First-principles data

RbCoCl3 [Pm-3m] was studied in r2SCAN+U+rVV10, where its heat of formation equals -1.6 eV per atom.

orthorhombic WF4 (tungsten tetrafluoride) [Fmmm] was studied in r2SCAN+U+rVV10, where its heat of formation equals -2.6 eV per atom.

triclinic As5N2S8Cl5 [P1] was studied in r2SCAN+D4, where its heat of formation equals -0.2 eV per atom.

Within r2SCAN, orthorhombic SrLaAlO4 (SLAO) [Cmcm] is found to have a heat of formation of -3.4 eV per atom.

tetragonal LiCoPtAl4 [P4/mmm] was studied in PBE, where its heat of formation equals -0.6 eV per atom.

Within r2SCAN, triclinic KNaB2S4 [P-1] is found to have a heat of formation of -0.9 eV per atom.

monoclinic NaAlGeO4 [P2/m] was studied in r2SCAN+rVV10, where its heat of formation equals -2.3 eV per atom.

trigonal As2O3 (arsenic(III) oxide) [P321] was studied in HSE06+D3, where its heat of formation equals -1.1 eV per atom. Experimentally, As2O3 (phase not stated) has a formation enthalpy of -157 kcal/mol (298 K).

Within r2SCAN, epsilon-NiIn [P6/mmm] is found to have a heat of formation of -0.2 eV per atom. When NiIn (P6/mmm) is measured, the formation enthalpy is -47.3 kJ/mol (at 298 K).

triclinic Lu3TaO7 [P-1] was studied in r2SCANh, where its heat of formation equals -3.7 eV per atom.

Within r2SCAN, orthorhombic Mg(OH)2 (magnesium hydroxide) [Pmn2_1] is found to have a heat of formation of -1.8 eV per atom. Experimentally, Mg(OH)2 (P-3m1) has a formation enthalpy of -924.2 kJ/mol (298 K, crystalline).

Ca2MnMoO6 [R3] was studied in r2SCAN, where its heat of formation equals -2.7 eV per atom.